Calculated properties

Task: estimate the SevenNet-l3i5 (machine-learned potential) result for rhombohedral ZnCo$_2$Y (R3m).
Answer: bulk modulus 108 GPa

Q: What does EAM (force field) give for tetragonal Pd$_4$W (I4/m)?
A: The bulk modulus is 159 GPa.

Task: estimate the PET-OMat-S (machine-learned potential) result for Co4Ga3Ge (P4/mmm).
Answer: bulk modulus 162 GPa

Q: What does GGA-PBEsol give for cubic Y$_6$CaSe$_8$ (Fm$\bar{3}$m)?
A: The bulk modulus is 73 GPa.

Task: estimate the GGA-PBEsol result for tetragonal AlZn$_2$Cu$_5$ (I4/mmm).
Answer: bulk modulus 144 GPa

Q: What does GGA-PBEsol give for monoclinic Zr$_2$Te$_3$Se (Cm)?
A: The bulk modulus is 74 GPa.

Task: estimate the MACE-MPA-0 (machine-learned potential) result for monoclinic NiCoMn$_6$P$_8$ (Cm).
Answer: bulk modulus 191 GPa

Q: What does PET-OMat-S (machine-learned potential) give for monoclinic Fe$_2$VTiTa$_2$ (C2/m)?
A: The bulk modulus is 188 GPa.

Task: estimate the r²SCAN result for tetragonal Cr$_2$MoZrC$_2$ (P4mm).
Answer: bulk modulus 253 GPa

Experiment gives ScVO4 (I41/amd) a bulk modulus of 178 GPa (zircon, 300 K, high-pressure powder XRD).
Q: What does HSE give for zircon-type ScVO4 (I41/amd)?
A: The bulk modulus is 164 GPa.

Task: estimate the MACE-MPA-0 (machine-learned potential) result for orthorhombic MnWTa$_2$ (Pmma).
Answer: bulk modulus 291 GPa

Task: estimate the GGA-PBEsol result for CaIrPtSi2 (P4/nmm).
Answer: bulk modulus 154 GPa

Q: What does GGA-PBEsol give for hexagonal Zr$_4$SiC$_2$P (P$\bar{6}$m2)?
A: The bulk modulus is 171 GPa.

Task: estimate the Stillinger-Weber (force field) result for orthorhombic Hg$_2$ZnSSe$_2$ (Cmc2$_1$).
Answer: bulk modulus 64 GPa

Task: estimate the SevenNet-0 (machine-learned potential) result for trigonal Sn$_4$CuAuCo$_2$ (P$\bar{3}$m1).
Answer: bulk modulus 98 GPa

Task: estimate the PET-OMat-S (machine-learned potential) result for Sc4CS3 (I4/mmm).
Answer: bulk modulus 103 GPa

Task: estimate the MACE-MPA-0 (machine-learned potential) result for tetragonal Ir$_4$Fe$_5$ (I4/mmm) (remark: not the ground state).
Answer: bulk modulus 196 GPa

Q: What does r²SCAN give for CoPd3Se6 (R-3)?
A: The bulk modulus is 67 GPa.

Task: estimate the GGA-PBEsol result for tetragonal CoFeSrSi$_2$ (I$\bar{4}$m2).
Answer: bulk modulus 87 GPa

Q: What does PET-OMat-S (machine-learned potential) give for triclinic GaAlLi$_2$TeSe$_3$ (P1)?
A: The bulk modulus is 33 GPa.

Task: estimate the r²SCAN result for tetragonal PdRbCsH$_4$ (P$\bar{4}$n2).
Answer: bulk modulus 13 GPa

Task: estimate the r²SCAN result for rhombohedral BeCs$_4$P$_2$ (R$\bar{3}$m).
Answer: bulk modulus 15 GPa

Q: What does HSE give for ScPt2Si (Cmcm)?
A: The bulk modulus is 190 GPa.

Q: What does HSE give for monoclinic Bi$_2$LuYO$_8$ (C2)?
A: The bulk modulus is 143 GPa.

Task: estimate the GGA-PBEsol result for tetragonal Ni$_2$CoMgN (P4/mmm).
Answer: bulk modulus 194 GPa

Q: What does r²SCAN give for orthorhombic SnAu$_6$Ag$_2$ (Imm2)?
A: The bulk modulus is 123 GPa.

Task: estimate the PET-OMat-S (machine-learned potential) result for monoclinic Mn$_2$VZrHf$_2$Si$_4$ (Cm).
Answer: bulk modulus 160 GPa

Task: estimate the MACE-MPA-0 (machine-learned potential) result for tetragonal Ni$_3$Fe$_3$CoMn (I4mm).
Answer: bulk modulus 149 GPa

Q: What does GGA-PBEsol give for orthorhombic ScGdO$_3$ (Pnma)?
A: The bulk modulus is 175 GPa.

Task: estimate the GGA-PBEsol result for Y2Rh4AlGe3 (P-4m2).
Answer: bulk modulus 152 GPa

Task: estimate the r²SCAN result for orthorhombic Rh$_2$PbSnBa$_2$Ge$_4$ (Amm2).
Answer: bulk modulus 77 GPa

Task: estimate the MACE-MPA-0 (machine-learned potential) result for NiAg2Ir4 (Cm).
Answer: bulk modulus 229 GPa